First-principles data

Experimentally, BaSnO3 (Pm-3m) has a volume of 13.87 Å³/atom (diffraction). GGA-PBEsol predicts that cubic BaSnO<sub>3</sub> has a cell volume per atom of 14 Å³/atom.
GGA-PBEsol gives monoclinic HfTi<sub>2</sub>SiO<sub>8</sub> (C2/m, no. 12) a cell volume per atom of 10 Å³/atom.
PET-OMat-S (machine-learned potential) predicts that tetragonal YSc<sub>2</sub>InN<sub>4</sub> (I-4m2, no. 119) (under uniaxial strain of +0.8% in the [110] direction) has a cell volume per atom of 13 Å³/atom.
In experiments on unstrained MoSi2 (I4/mmm), the volume is 13.42 Å³/atom (diffraction). CHGNet 0.3.0 (machine-learned potential) predicts that α-MoSi<sub>2</sub> (I4/mmm, no. 139) (ε<sub>biax</sub> = +1% in the (110) plane) has a cell volume per atom of 14 Å³/atom.